Within M06-SX, ZnNaSeH (space group R-3m) ((11-20) plane strained biaxially by -0.75%) is found to have a calculated energy gap of 3.67 eV.
Within vdW-DF2, ordered Ga0.5Al0.5BSb2 (space group Amm2) is found to have a calculated energy gap of 0.00 eV.
the Pt-Al compound PtAl3 (space group P-3m1) was studied in HSE, where its calculated energy gap equals 0.00 eV.
Within GW (G0W0 from HSE06), ZnGa2SnN4 (zinc gallium tin nitride) (space group I-42m) is found to have a calculated energy gap of 2.15 eV.
Within sX-LDA, ordered Zr0.5Ti0.5PtSi (space group P-4m2) ((001) plane strained biaxially by -1.5%) is found to have a calculated energy gap of 1.15 eV.
Within r2SCAN+D3(BJ)-ATM, ScAsO3 (space group R3m) is found to have a calculated energy gap of 4.63 eV.
Y2In2AlN5 (yttrium indium aluminum nitride) (space group R-3m) was studied in HISS, where its calculated energy gap equals 3.07 eV.
ordered In0.6Ga0.4P0.8As0.2 (space group Imm2) ((001) plane strained biaxially by -1%) was studied in DD-r2SCANH, where its calculated energy gap equals 1.48 eV.
Within HISS, the Al-Pt compound AlPt (space group Pmma) (at the lattice parameters of CoPt) is found to have a calculated energy gap of 0.00 eV. Experiment gives unstrained AlPt (cubic chiral B20 (FeSi type), P213) a band gap of 0 eV (metallic, no gap).
AuTlI4 (space group C2/m) was studied in r2SCAN+rVV10, where its calculated energy gap equals 0.45 eV.
Within r²SCAN, the Na-Ag-Al compound Na2Ag2Al (space group Immm) is found to have a calculated energy gap of 0.00 eV.
the Nb-Co-Zn compound Nb3Co4Zn (space group R-3m) was studied in HSE, where its calculated energy gap equals 0.00 eV.
Within HSE, MgCd2SeTe2 (space group Imm2) is found to have a calculated energy gap of 1.83 eV.
Within GGA-PBEsol, ZnGeO3 (space group P-1) is found to have a calculated energy gap of 2.15 eV.
GeSiC (space group Imm2) (+1.5% uniaxial strain along [100]) was studied in HSE, where its calculated energy gap equals 0.46 eV.
SnGeSb2Te5 (space group R3m) was studied in MS-PBEl, where its calculated energy gap equals 0.00 eV.